fluorite-type cobalt disilicide (Fm-3m)
functional: GGA-PBE
remark: without LO-TO splitting
top zone-centre optical mode: 330 cm⁻¹

Co7Mo6 mu phase, +1.6% biaxial strain parallel to (0001)
functional: EAM (force field)
energy relative to the unstrained structure: 7.873 meV/atom
avg. in-plane stress (+ = tension): 5.659 GPa

MoW (Pm-3m), on the lattice of NbW
functional: GGA-PBE
density of states N(E) averaged over approximately EF ± 0.2 eV: 0.565 states/eV per atom
Voigt–Reuss–Hill shear modulus: 110.2 GPa
Hill Young's modulus EH: 282.6 GPa
elastic stiffness constant C11: 395.3 GPa
elastic stiffness constant C12: 126.0 GPa
elastic stiffness constant C44: 96.41 GPa

trigonal S4Se4Sn3Ti (P3m1), +0.75% biaxial strain parallel to (0001)
functional: GLLB-SC
calculated min. direct gap: 0.927 eV

monoclinic HfO6Ti2 (C2)
functional: SCAN
remark: doubtful: it includes the strain energy of another functional's geometry
E_f: -3.34 eV per atom

orthorhombic CK (Immm)
functional: PBE+D3
energy relative to the I41/acd phase: 1.740 meV/atom

rhombohedral CdMgS5Zn3 (R3m)
functional: MACE-MPA-0+D3(BJ) (machine-learned potential)
Voigt–Reuss–Hill shear modulus: 22.81 GPa
Hill Young's modulus EH: 61.68 GPa
elastic stiffness constant C11: 107.8 GPa
elastic stiffness constant C12: 51.62 GPa
elastic stiffness constant C13: 45.36 GPa
elastic stiffness constant C33: 125.5 GPa

tetragonal Ba2O6SnZr (P4/mmm)
functional: GGA-PBEsol
V/N: 14.4 A^3/atom

demicheleite-(Br) (bismuth thiobromide) (Pnma), +2.4% strain applied along the [010] axis
functional: r2SCAN+D3(BJ)
V/N: 27.6 A^3/atom
measured: unstrained BiSBr (Pnma): volume = 26.00 Å³/atom (diffraction)

monoclinic HfLi2NiS4 (P2/m)
functional: GGA-PBE
remark: doubtful: it includes the strain energy of another functional's geometry
E_f: -1.12 eV per atom

monoclinic Nb2O10Zr3 (C2/m), -1.6% strain applied along the [100] axis
functional: GGA-PBEsol
remark: doubtful: the average over energy may be far from the value at the Fermi level itself, and can even change the other way
density of states N(E) averaged over approximately EF ± 0.4 eV: 0.484 states/eV per atom

W2MoVS8 (Pmm2), -1.5% biaxial strain in the (010) plane
functional: PBE+D3(BJ)
V/N: 16.6 A^3/atom

merenskyite (palladium ditelluride)
functional: r2SCAN+rVV10
density of states N(E) averaged over approximately EF ± 0.2 eV: 0.463 states/eV per atom
average electron speed at the Fermi level: 6.753 10⁵ m/s

rhombohedral GeO6PbZn2 (R3)
functional: HSE06@PBE
remark: doubtful: the step to a band edge, which was taken from another method's bands, may not hold here
calculated min. direct gap: 1.575 eV

tetragonal titanium(II) hydride
functional: SevenNet-l3i5 (machine-learned potential)
bulk modulus: 160 GPa
measured: bulk modulus = 142 GPa (powder, synchrotron X-ray diffraction to 90 GPa)

hexagonal B2MnSc (P63/mmc)
functional: GGA-PBE
V/N: 11.3 A^3/atom